| formula | space group | case | expt. | method | remark | atomic volume [Å^3/atom] |
|---|---|---|---|---|---|---|
| B$_{6}$N$_{5}$Sb | P$\bar{6}$2m | - | - | LDA | - | 10.5 |
| Mo$_{2}$RuCo | P4/mmm | - | - | r²SCAN | - | 13.6 |
| BAs | P6$_{3}$/mmc | - | BAs (F-43m): volume 13.63 Å³/atom (diffraction) | rVV10 | - | 18.9 |
| Fe$_{7}$Ni | Im$\bar{3}$m | biaxially strained by +0.8% in the (111) plane | - | GGA-PBE | - | 11.8 |
| Hf3SiO8 | Cmmm | - | - | GGA-PBEsol | doubtful | 11.1 |
| Re$_{2}$SSe$_{3}$ | P3m1 | - | - | LDA | - | 18.1 |
| Al$_{4}$PAs$_{3}$ | Amm2 | biaxially strained by -0.8% in the (001) plane | - | GGA-PBE | - | 22.6 |
| WVS4 | P-6m2 | - | - | PBE+D3(BJ) | - | 17.0 |